Computed values

trigonal Ta3V2CN4 (No. 156) | SevenNet-l3i5 (machine-learned potential) (remark: without LO-TO splitting) | highest optical phonon frequency at Γ: 785 cm^-1
MnCo2Pb (Fm-3m) | HSEsol (remark: doubtful; without LO-TO splitting) | highest optical phonon frequency at Γ: 212 cm^-1
orthorhombic LuAt3 (No. 63) | PET-MAD-S 1.6+D3(BJ) (machine-learned potential) (remark: without LO-TO splitting) | highest optical phonon frequency at Γ: 131 cm^-1
monoclinic Al8P5Sb3 (No. 6), (010) in-plane biaxial strain of +0.75% | DFT-HSE06 (remark: without LO-TO splitting) | highest optical phonon frequency at Γ: 447 cm^-1
orthorhombic Hg2Mg3S2Te3 (No. 44) | DFT-r2SCAN (remark: without LO-TO splitting) | highest optical phonon frequency at Γ: 322 cm^-1
PbGe3Si (Imm2), on the lattice of SnGe3Si | DFT-PBEsol (remark: without LO-TO splitting) | highest optical phonon frequency at Γ: 443 cm^-1
tetragonal LaY3Ag2 (No. 123) | DFT-PBEsol (remark: without LO-TO splitting) | highest optical phonon frequency at Γ: 142 cm^-1
monoclinic InBiS4 (No. 13) | DFT-HSE06 (remark: without LO-TO splitting) | highest optical phonon frequency at Γ: 485 cm^-1
triclinic H3F2 (No. 1), external pressure of 3 GPa | r2SCAN+D3(BJ) (remark: without LO-TO splitting) | highest optical phonon frequency at Γ: 4436 cm^-1
orthorhombic tridymite (SiO2) (No. 20), (001) in-plane biaxial strain of -1% | DFT-PBEsol (remark: without LO-TO splitting) | highest optical phonon frequency at Γ: 1235 cm^-1 [measured: unstrained SiO2 (rutile (stishovite), P42/mnm): highest zone-centre phonon 967 cm⁻¹ (Raman scattering)]
scheelite-type CaMoO4 (No. 88), under uniaxial strain of +3% in the [110] direction | PET-OMAD-S (machine-learned potential) (remark: without LO-TO splitting) | highest optical phonon frequency at Γ: 862 cm^-1 [measured: unstrained CaMoO4 (I41/a): highest zone-centre phonon 877 cm⁻¹ (Raman spectroscopy)]
rhombohedral HfTeH2 (No. 160) | PET-MAD-S 1.6 (machine-learned potential) (remark: without LO-TO splitting) | highest optical phonon frequency at Γ: 1259 cm^-1
Ba2CoAgC (P4/mmm), at 3 GPa | vdW-DF2 (remark: without LO-TO splitting) | highest optical phonon frequency at Γ: 607 cm^-1
H (Pa-3), at 4 GPa | PET-OMAD-S+D3(BJ) (machine-learned potential) (remark: without LO-TO splitting) | highest optical phonon frequency at Γ: 4081 cm^-1 [measured: H2 (P63/mmc) at ambient pressure: highest zone-centre phonon 4150 cm⁻¹ (coherent Raman spectroscopy of the Q1(0) vibron)]
ScRh3B2 (P6/mmm), +3% shear strain between [0001] and [1-100] | PET-OMAD-S (machine-learned potential) (remark: without LO-TO splitting) | highest optical phonon frequency at Γ: 655 cm^-1
tetragonal Sc2Sn (No. 139) | DFT-HSE06 (remark: without LO-TO splitting) | highest optical phonon frequency at Γ: 223 cm^-1
tetragonal Cu3AsS4, under uniaxial strain of +2% in the [100] direction | DFT-r2SCAN (remark: without LO-TO splitting) | highest optical phonon frequency at Γ: 327 cm^-1
hexagonal TaGe2 (No. 181), lattice parameters set to TaSi2 values | DFT-r2SCAN (remark: without LO-TO splitting) | highest optical phonon frequency at Γ: 294 cm^-1
Si3Te4 (R-3m) | r2SCAN+rVV10 (remark: without LO-TO splitting) | highest optical phonon frequency at Γ: 324 cm^-1
Zn8S3Se5 (R3m) | DFT-PBEsol (remark: without LO-TO splitting) | highest optical phonon frequency at Γ: 328 cm^-1
La2Rh (R-3m) | DFT-r2SCAN (remark: doubtful: it relaxed to a cell whose proportions differ from the given one's by over 8%; without LO-TO splitting) | highest optical phonon frequency at Γ: 130 cm^-1
trigonal GaAl3P3As (No. 156) | DFT-r2SCAN (remark: without LO-TO splitting) | highest optical phonon frequency at Γ: 460 cm^-1
Ta4Ge3Sn (R3m) | DFT-PBEsol (remark: without LO-TO splitting) | highest optical phonon frequency at Γ: 257 cm^-1
SrMgAu2In2 (P-3m1) | DFT-r2SCAN (remark: without LO-TO splitting) | highest optical phonon frequency at Γ: 189 cm^-1